Volume, by material and method

SrB2S4 (R-3): calculated: DFT-r2SCAN 22.59 Å³/atom; DFT-HSE06 22.91 Å³/atom; DFT-PBEsol 21.7 Å³/atom | experiment: 21.93 Å³/atom (diffraction)
RbGeBr3 (Pna21): calculated: r2SCAN+rVV10 33.87 Å³/atom; DFT-r2SCAN 35.77 Å³/atom | experiment: 34.80 Å³/atom (diffraction)
Na5B2P3O13 (P21): calculated: DFT-r2SCAN 11.65 Å³/atom | experiment: 11.79 Å³/atom (diffraction)
C17H23Cl2N3O2Zn (P1): calculated: r2SCAN+rVV10 9.44 Å³/atom | experiment: 10.04 Å³/atom (150 K, diffraction)
C3H6S4 (P21/c): calculated: r2SCAN+rVV10 11.99 Å³/atom | experiment: 12.72 Å³/atom (294 K, diffraction)
H2O (C2221): calculated: DFT (LDA) 7.864 Å³/atom; rev-vdW-DF2 8.569 Å³/atom; HSE06+D3 8.53 Å³/atom | experiment: 8.13 Å³/atom (diffraction)
Cs4MnAs2S8 (P-1): calculated: DFT-HSE06 33.26 Å³/atom; r2SCAN+rVV10 30.8 Å³/atom | experiment: 32.19 Å³/atom (293 K, diffraction)
erniggliite (Tl2SnAs2S6): calculated: DFT-PBE 27.02 Å³/atom; DFT-PBEsol 24.88 Å³/atom; DFT (LDA) 23.76 Å³/atom | experiment: 25.17 Å³/atom (diffraction)